crystal; space group; system; theory; result; experiment
Ga4AlPSb4; R3m; -; r2SCAN+SOC; density of states within about 0.4 eV of the Fermi energy 0.032 states/eV per atom; -
trigonal SrIr2O6; P-31m; -; DFT-LDA; "density of states within about 0.4 eV of the Fermi energy 0.810 states/eV per atom; largest local spin magnetic moment μ_spin 0.000 Bohr magnetons"; -
tetragonal AuAl; I4/mcm; substitutional Si on the Al site, 1/16 substitution; DFT (PBEsol); density of states within about 0.4 eV of the Fermi energy 0.259 states/eV per atom; -
tetragonal La2Ni4GeSb3; P-4m2; -; rev-vdW-DF2; density of states within about 0.4 eV of the Fermi energy 0.550 states/eV per atom; -
tetragonal Nb4Pd5; I4/mmm; neutral Nb vacancy, 27-atom host supercell; r2SCAN+SOC; density of states within about 0.4 eV of the Fermi energy 0.802 states/eV per atom; -
orthorhombic TaNb7N5; Amm2; neutral Nb vacancy (site 2 of 4), 26-atom host supercell; DFT (PBEsol); density of states within about 0.4 eV of the Fermi energy 0.495 states/eV per atom; -
rhombohedral ZrCo3B2; R-3m; substitutional Y on the Zr site (site 1 of 2), 1/6 substitution; DFT-LDA; density of states within about 0.4 eV of the Fermi energy 0.608 states/eV per atom; -
tetragonal MgGa3; I4/mmm; substitutional Li on the Ga site (site 1 of 2), 6.67% Li substitution; DFT (PBEsol); density of states within about 0.4 eV of the Fermi energy 0.358 states/eV per atom; -
YPd3Al2; P63/mmc; -; DFT (PBEsol); density of states within about 0.4 eV of the Fermi energy 0.424 states/eV per atom; -
orthorhombic Zr2Ir3Ni3; Pmmm; substitutional Co on the Ni site (next to 6 Ir, 2 Ni and 4 Zr), 1/12 substitution; hybrid DFT (HSE06); density of states within about 0.4 eV of the Fermi energy 0.545 states/eV per atom; -
monoclinic WMoS2Te2; P2_1/m; substitutional P on the S site (next to 3 W), 1/8 substitution; optB88-vdW; density of states within about 0.4 eV of the Fermi energy 0.374 states/eV per atom; -
Ta2AlC MAX phase; P63/mmc; -; HISS+SOC; density of states within about 0.4 eV of the Fermi energy 0.259 states/eV per atom; -
layered perovskite Sr2MoO4; -; -; AM05; density of states within about 0.4 eV of the Fermi energy 0.366 states/eV per atom; -
trigonal HfTiGe; P31m; substitutional Ta on the Hf site, 1/9 substitution; r2SCAN+SOC; density of states within about 0.4 eV of the Fermi energy 0.511 states/eV per atom; -
HfPdSn; P63mc; neutral H interstitial, 36-atom cell; HSE12; density of states within about 0.4 eV of the Fermi energy 0.149 states/eV per atom; -
orthorhombic ScFeO3; Pnma; -; DFT (PBEsol); "density of states within about 0.4 eV of the Fermi energy 0.503 states/eV per atom; spin polarization around the Fermi energy -88.01 %; largest local spin magnetic moment μ_spin 0.851 Bohr magnetons"; ScFeO3 (R3c): ordered moment 3.71 μB (for Fe, roughly, at 5 K)
trigonal Ti2Co5Ag3; P3m1; substitutional Cd on the Ag site (site 1 of 3), 16.7% Cd substitution; DFT (PBEsol); "density of states within about 0.4 eV of the Fermi energy 1.055 states/eV per atom; spin polarization around the Fermi energy -44.60 %; M_tot per cell 16.16 Bohr magnetons; largest local spin magnetic moment μ_spin 1.701 Bohr magnetons"; -
monoclinic CaRhSn2; P2_1/m; -; r2SCAN+D3(BJ); density of states within about 0.4 eV of the Fermi energy 0.360 states/eV per atom; -
tetragonal PdCuAl2; P4/mmm; -; TM; density of states within about 0.4 eV of the Fermi energy 0.208 states/eV per atom; -
BaAuGe; P213; Pt substituting for Au, 12.5% Pt; DFT (PBEsol); density of states within about 0.4 eV of the Fermi energy 0.480 states/eV per atom; -
trigonal LaCoZn; P31m; -; HSEsol; density of states within about 0.4 eV of the Fermi energy 0.512 states/eV per atom; -
hexagonal Sc3PtGa5; P-62m; neutral Sc vacancy, 27-atom host supercell; hybrid DFT (HSE06); density of states within about 0.4 eV of the Fermi energy 0.260 states/eV per atom; -
orthorhombic MnPt2Ni5; Pmmm; -; r2SCAN-L; "density of states within about 0.4 eV of the Fermi energy 1.169 states/eV per atom; spin polarization around the Fermi energy -34.23 %; largest local spin magnetic moment μ_spin 3.461 Bohr magnetons"; -
tetragonal Ag3CuAl3; I4mm; substitutional Pb on the Ag site (next to 4 Ag, 5 Al and 4 Cu), 1/15 substitution; DFT (PBEsol); density of states within about 0.4 eV of the Fermi energy 0.338 states/eV per atom; -
C15 TiCo2; Fd-3m; Cr substituting for Co, 6.25% Cr; DFT-LDA; density of states within about 0.4 eV of the Fermi energy 1.381 states/eV per atom; -
hexagonal Co2Al5; P6_3/mmc; substitutional Cd on the Al site (next to 10 Al and 3 Co), 1/20 substitution; DFT-LDA; density of states within about 0.4 eV of the Fermi energy 0.374 states/eV per atom; -
monoclinic Ga3BN2As2; Cm; -; r2SCAN+D3(BJ); density of states within about 0.4 eV of the Fermi energy 0.049 states/eV per atom; -
tetragonal MgTiZn6; P4/mmm; -; vdW-DF2; density of states within about 0.4 eV of the Fermi energy 0.536 states/eV per atom; -
ScCuGe; P-62m; In substituting for Ge (next to 6 Cu and 3 Sc), 16.7% In; DFT (r2SCAN); density of states within about 0.4 eV of the Fermi energy 0.294 states/eV per atom; -
monoclinic Ti8Al2C3NO2; Cm; -; DFT (r2SCAN); "density of states within about 0.4 eV of the Fermi energy 0.297 states/eV per atom; mixing energy relative to Ti4AlC2O and Ti4AlN2O in the P-6m2 structure -15.55 meV/atom"; -
TaNb2W3C3; P3m1; neutral W vacancy (site 1 of 3), 36-atom cell; r2SCAN+SOC; density of states within about 0.4 eV of the Fermi energy 0.370 states/eV per atom; -
orthorhombic NiSbAs; Pmn2_1; -; DFT (PBEsol); density of states within about 0.4 eV of the Fermi energy 0.408 states/eV per atom; -